{"formula": "fcc copper", "xc": "PBEsol", "volume [Å³/atom]": 11, "experiment": "volume = 11.81 Å³/atom (diffraction)"}
{"formula": "zircon-type scandium(III) phosphate", "sg": "I4_1/amd, #141", "xc": "SevenNet-l3i5 (machine-learned potential)", "volume [Å³/atom]": 11, "experiment": "volume = 10.43 Å³/atom (diffraction)"}
{"formula": "Ni3Bi3S8", "sg": "R-3m, #166", "xc": "PET-OMat-S (machine-learned potential)", "volume [Å³/atom]": 21}
{"formula": "Ge3C", "sg": "R3m, #160", "xc": "LDA", "volume [Å³/atom]": 17}
{"formula": "rubidium hexabromotellurate(IV) (Rb2TeBr6)", "sg": "Fm-3m, #225", "xc": "LDA", "volume [Å³/atom]": 31}
{"formula": "Cd8SeSTe6", "sg": "Cm, #8", "xc": "Stillinger-Weber (force field)", "volume [Å³/atom]": 32}
{"formula": "GaIn3Se2S2", "sg": "P3m1, #156", "xc": "PBE+D3(BJ)", "volume [Å³/atom]": 26}
{"formula": "Hg7SeSTe5", "sg": "Cm, #8", "xc": "r2SCAN", "volume [Å³/atom]": 33}
{"formula": "3R-tungsten(IV) sulfide", "xc": "rev-vdW-DF2", "volume [Å³/atom]": 18, "experiment": "volume = 17.74 Å³/atom (diffraction)"}
{"formula": "ordered CdTe0.75Se0.25", "sg": "P6_3mc, #186", "xc": "PET-OMat-S (machine-learned potential)", "volume [Å³/atom]": 35}
{"formula": "wurtzite ZnS", "sg": "P63mc", "xc": "r2SCAN", "volume [Å³/atom]": 20, "experiment": "volume = 19.81 Å³/atom (diffraction)"}
{"formula": "ordered W0.5Mo0.5O2", "sg": "Cm, #8", "xc": "PET-OMat-S+D3(BJ) (machine-learned potential)", "volume [Å³/atom]": 12}
{"formula": "Al4Sb3As", "sg": "P-43m", "xc": "PET-OMat-S (machine-learned potential)", "volume [Å³/atom]": 28}
{"formula": "Fe2PbS3", "sg": "Cmcm, #63", "xc": "PBE", "volume [Å³/atom]": 19}
{"formula": "tetragonal barium tin tetrafluoride", "xc": "PET-MAD-S 1.6+D3(BJ) (machine-learned potential)", "volume [Å³/atom]": 17}
{"formula": "ordered Na2S0.5Se0.5", "sg": "P4/mmm, #123", "xc": "SevenNet-l3i5 (machine-learned potential)", "volume [Å³/atom]": 25}
{"formula": "B2NP", "sg": "R3m, #160", "xc": "PET-OMAD-S (machine-learned potential)", "volume [Å³/atom]": 9}
{"formula": "ordered Cd0.5Zn0.5S", "sg": "R3m, #160", "xc": "Stillinger-Weber (force field)", "volume [Å³/atom]": 22}
{"formula": "Bi2Sb2Se3Te3", "sg": "Cm, #8", "xc": "r²SCAN+D3(BJ)-ATM", "volume [Å³/atom]": 31}
{"formula": "SnSi7", "sg": "R3", "xc": "SevenNet-0 (machine-learned potential)", "volume [Å³/atom]": 20}
{"formula": "InGaAl6B4As12", "sg": "P1", "xc": "MACE-MPA-0 (machine-learned potential)", "volume [Å³/atom]": 21}
{"formula": "Ti2ZrHfGe4Si4", "sg": "C2, #5", "xc": "PBEsol", "volume [Å³/atom]": 16}
{"formula": "LaBr2Cl", "sg": "Pm, #6", "xc": "PET-OMat-S (machine-learned potential)", "volume [Å³/atom]": 31}
{"formula": "Sr3BaSi4N8", "sg": "Cm, #8", "xc": "PET-MAD-S 1.6 (machine-learned potential)", "volume [Å³/atom]": 14}